Computed values

| Crystal | Symmetry | System | experiment | Method | Remark | Result |
|---|---|---|---|---|---|---|
| YLu3Ni4Sb4 | P-43m | - | - | MACE-MPA-0 (machine-learned potential) | - | cell volume per atom 20.7 Å³/atom |
| YFe2Si2 | I4/mmm | - | - | LDA | - | DOS within ~0.2 eV of E_F 0.917 states/eV per atom |
| rhombohedral BaTiO3 | R3m | -3% biaxial strain in the (0001) plane | unstrained BaTiO3 (P4mm): electronic permittivity 5.8 (square of refractive index), refractive index 2.4 (average), size of the birefringence 0.097 (single crystal, at 450 nm) | LDA | - | ε_∞ (isotropic average) 5.908; isotropically averaged refractive index n(λ → ∞) 2.431; birefringence (n_e − n_o) -0.081 |
| In4GaAlAs6 | P3m1 | - | - | PET-MAD-S 1.6 (machine-learned potential) | - | C44 25.03 GPa; Poisson's ratio (Voigt–Reuss–Hill average) 0.286; empirically estimated Vickers hardness 4.465 GPa; polycrystalline longitudinal sound velocity 4.337 km/s; aggregate shear-wave velocity V_S 2.376 km/s; Debye temperature derived from elastic moduli 264.3 K |
| titanium(IV) oxide-II | - | - | TiO2 (rutile, P42/mnm): highest zone-centre phonon 826 cm⁻¹ (Raman) | Buckingham (force field) | without LO-TO splitting | highest Γ-point phonon frequency 844 cm-1 |
| LiNbO3-type magnesium titanium trioxide | - | - | - | PBE+U | - | effective mass of electrons 1.86 m0 |
| Au2InAl3 | Fmm2 | - | - | vdW-DF | doubtful: it relaxed to a cell whose proportions differ from the given one's by over 8% | cell volume per atom 20.3 Å³/atom |
| Nb5C2N3 | R-3m | - | - | PBEsol | - | a 3.112 Å; unit cell dimension c 38.37 Å; theoretical density 8.210 g cm⁻³; avg. NN distance r_NN 2.188 Å; shortest bond length from C to its first coordination sphere 2.172 Å; longest C bond length in the first coordination shell 2.174 Å |
| silver gallate (AgGaO2) | P4/mmm | - | - | rev-vdW-DF2 | - | DOS within ~0.2 eV of E_F 0.214 states/eV per atom; average Fermi velocity 1.979 10⁵ m/s |
| Hg4GeS6 | Cc | - | - | HSE06@PBE | - | theoretical min. direct gap 1.108 eV |
| stannous selenide (SnSe) | - | sheet | - | r2SCAN | - | theoretical energy gap 1.43 eV |
| Mg6SnAs | Amm2 | - | - | PW91 | - | DOS within ~0.2 eV of E_F 0.373 states/eV per atom |
| ScAlN2 | P3m1 | P = 4 GPa | - | HSE03 | - | theoretical min. direct gap 4.288 eV |
| ZnCdGaAl3O8 | R3m | +1.5% (0001) biaxial strain | - | LDA | - | effective mass of electrons 0.29 m0 |
| HfCrTiN3 | Imm2 | - | - | PBEsol | - | theoretical density 9.029 g cm⁻³; avg. NN distance r_NN 2.090 Å; a 3.038 Å; cell length b 4.314 Å; unit cell dimension c 8.991 Å; mean Cr-site bond distance (CN = 6) 2.121 Å |
| ZrV3O8 | C2/m | -3% [010] uniaxial strain | - | PBE+U | - | magnetic moment per atom 0.25 μ_B/atom |
| AuAlAsI | R3m | - | - | GLLB-SC | - | theoretical min. direct gap 1.718 eV |
| Sr2ZrTiO6 | Fm-3m | - | - | SevenNet-0 (machine-learned potential) | - | formation energy from the elements -3.20 eV/atom |
| Ba2CuSe3 | P-6 | - | - | PBE | - | cell volume per atom 40.5 Å³/atom |
| MgGd2Ge2 | P4/mbm | +1% (100) biaxial strain | unstrained MgGd2Ge2 (P4/mbm): volume 22.77 Å³/atom (diffraction) | SevenNet-0 (machine-learned potential) | - | cell volume per atom 23.4 Å³/atom |
| Sc2In | P63/mmc | -3.6% biaxial strain in the (10-10) plane, other dimensions held | - | WC | - | DOS within ~0.2 eV of E_F 1.322 states/eV per atom; E(ε) − E(0) 33.23 meV per atom; average in-plane normal stress (+ tensile, − compressive) -7.221 GPa |
| TiPtSi | F-43m | - | - | GW (G₀W₀@PBE) | - | theoretical min. direct gap 2.314 eV |
| TaSi3C2Ge2 | P3m1 | - | - | LDA | - | DOS within ~0.4 eV of E_F 0.382 states/eV per atom |
| Pb2AlBiO6 | Fm-3m | P = 12 GPa | - | PBEsol | - | theoretical min. direct gap 0.767 eV |
| Mo3B | Cmcm | - | - | MACE-MPA-0 (machine-learned potential) | - | bulk modulus B_0 285 GPa |
| VSn3S8 | P2/m | -2.4% [010] uniaxial strain | - | PBEsol | - | magnetic moment per atom 0.06 μ_B/atom |
| Sn5GeSi4 | Imm2 | -3% (001) biaxial strain | - | r2SCAN | - | theoretical energy gap 0.27 eV |
| trigonal elemental selenium | P3_121 | P = 1 GPa | Se (P3121) at ambient pressure: volume 26.10 Å³/atom (diffraction) | PBE | - | cell volume per atom 26.4 Å³/atom |
| NiCo2CuAl2 | P-4m2 | - | - | PBEsol | - | theoretical density 5.876 g cm⁻³; avg. NN distance r_NN 2.344 Å; a 4.025 Å; unit cell dimension c 10.26 Å; mean Ni-site bond distance (CN = 10) 2.446 Å |
| Ti6BC3 | Amm2 | - | - | r2SCAN | - | formation energy from the elements -0.61 eV/atom |
| AgB | P6_3/mmc | - | - | PBEsol | - | cell volume per atom 12.4 Å³/atom |
| SnVGe2 | P-4m2 | at the lattice parameters of SnSiGe2 | - | HSE06 | - | largest local spin magnetic moment μ_spin 1.444 μ_B |